Computed values

PET-MAD-S 1.6 (machine-learned potential) gives BiAuOTe in Cmme, no. 67 (at 1.5 gigapascals) (remark: without LO-TO splitting) a maximum zone-center phonon frequency (no LO-TO splitting) of 381 cm^-1.
HSE predicts that CaAl2La in Fm-3m (remark: without LO-TO splitting) has a maximum zone-center phonon frequency (no LO-TO splitting) of 224 cm^-1.
r²SCAN gives BiAl₂Ni₃ in P-6m2, no. 187 a wavenumber of the lowest-lying optical phonon at the Brillouin zone centre (negative if imaginary) of 115.5 cm^-1.
HSE gives AlW in P-1, no. 2 a calculated bandgap of 0.00 eV.
r²SCAN predicts that Fe5NiGa2 in I4/mmm (-2% biaxial strain in the (100) plane) has a calculated bandgap of 0.00 eV.
PET-OMAD-S (machine-learned potential) predicts that ordered Si₀.₅Ge₀.₅ in P3m1, no. 156 (at 1.5 gigapascals) (remark: without LO-TO splitting) has a maximum zone-center phonon frequency (no LO-TO splitting) of 410 cm^-1. As measured, Si0.5Ge0.5 (diamond-type random alloy, Fd-3m) has a highest zone-centre phonon of 490 cm⁻¹ (film, 300 K, Raman scattering).
r²SCAN gives PtLi₂Na₂O₄ in C2/m, no. 12 a formation energy of -1.53 eV/atom.
HSEsol predicts that Hf₂CS in R-3m, no. 166 (lattice fixed to that of Hf₂CSe) has a calculated bandgap of 0.00 eV.